DFT results

[hybrid DFT (HSE06)] Hf4Co7Ge6 (space group Im-3m), Hf-site Ta (Ta_Hf), 1 out of 8: substitution energy = 1.49 eV
[r2SCAN+D4] ZnBr2 (space group P4_2/nmc): calculated widest gap near the Fermi level = 3.576 eV, calculated gap between filled and empty levels = 3.576 eV
[DFT (PBEsol)] LaVO4 (100) surface (space group P4/nbm), d_slab = 5.7 Å: surface energy = 0.44 J/m2
[DFT (r2SCAN)] Ti4InBiN2 (space group P-6m2), N-site O (O_N), 1 out of 8: density of states within about 0.4 eV of the Fermi level = 0.605 states/eV per atom
[DFT (LDA)] MgLaCu2Si2 (space group C2/m), neutral vacancy on the La sublattice (V_La), 24-site supercell, all Δμ = 0 relative to the elemental phases (remark: doubtful: it includes the strain energy of another functional's geometry): formation energy = 4.76 eV
[DFT (PBEsol)] Zr3PtNi2Zn3 (space group P31m), neutral Zr-on-Ni antisite, 27-atom cell, from the pure elements: formation energy = 2.71 eV
[hybrid DFT (HSE06)] ZnMoO4 (space group P2/c): calculated widest gap near the Fermi level = 3.743 eV, calculated gap between filled and empty levels = 3.743 eV; vs lab value: optical gap = 3.17 eV (at an unstated temperature, by optical absorption, on a powder of microcrystals)
[DFT (r2SCAN)] Ba3SrNb2O9 (space group P-3m1): lattice constant a = 5.959 Å, lattice constant c = 7.656 Å
[DFT (PBEsol)] Ni4Cu3 (space group I4/mmm): bulk modulus = 201 GPa
[hybrid DFT (HSE06)] Li3AcBi2 (11-20) surface (space group P-3m1), d_slab = 4.8 Å: ionization energy = 3.94 eV
[r2SCAN-L] Pd12CuSn6 (space group R-3), neutral interstitial N atom (N_i), supercell of 38 atoms: density of states within about 0.4 eV of the Fermi level = 0.363 states/eV per atom
[DFT (r2SCAN)] Pd4Ni2Si7Ge (space group Cm): mean distance from Ge to its 6 nearest neighbours = 2.585 Å, mean distance from Si to its 6 nearest neighbours = 2.482 Å
[DFT (PBEsol)] Au5Ag4Al (110) surface (space group P4/mmm), d_slab = 6.2 Å: work function = 4.70 eV
[r2SCAN-L] Hf2ZrNi4Si4 (space group C2/m), neutral Ni antisite on the Si site (Ni_Si) (9-fold site), supercell of 33 atoms: density of states within about 0.4 eV of the Fermi level = 0.498 states/eV per atom
[GAM] Ag2Cu7 (001) surface (space group Immm), d_slab = 12.5 Å: calculated band gap = 0.00 eV
[DFT (PBEsol)] RbLaS2 (space group R-3m), (11-20) surface, 4.3 Å film: ionization energy = 4.66 eV